Calculated properties

## ScAlBi2 (R3m)
rSCAN results
remark: doubtful: it includes the strain energy of another functional's geometry
heat of formation: -0.16 eV/atom

## Sr2HfRuO6 (C2/m)
GGA-PBEsol results
heat of formation: -2.69 eV/atom

## B4N3As (Pmm2)
PBE+D4 results
remark: doubtful: it includes the strain energy of another functional's geometry
heat of formation: -0.23 eV/atom

## MgZn3Se4 (Cm)
GGA-PBEsol results
heat of formation: -0.79 eV/atom

## Ca4CCl4 (I4/mmm)
PET-MAD-S 1.6+D3(BJ) (machine-learned potential) results
heat of formation: -1.86 eV/atom

## GaIn6P7 (R3m)
r²SCAN results
heat of formation: -0.38 eV/atom

## Li3Cr2NiO6 (C2/m)
PBE+U results
heat of formation: -2.12 eV/atom

## InGaPAs (R3m)
GGA-PBE results
heat of formation: -0.30 eV/atom

## CaMoO2S (P4/mmm)
GGA-PBE results
remark: doubtful: it includes the strain energy of another functional's geometry
heat of formation: -1.79 eV/atom

## Ta4WTiC6 (P3m1)
TPSS results
remark: doubtful: it includes the strain energy of another functional's geometry
heat of formation: -0.63 eV/atom

## PbTaCSn (R3m)
r²SCAN+rVV10 results
heat of formation: 0.45 eV/atom

## Ni2MnIn (Fm-3m)
GGA-PBEsol results
remark: doubtful: it includes the strain energy of another functional's geometry
heat of formation: -0.06 eV/atom
experimental value: formation enthalpy -98 kJ/mol, or -0.254 eV per atom (give or take 0.021, by direct reaction calorimetry)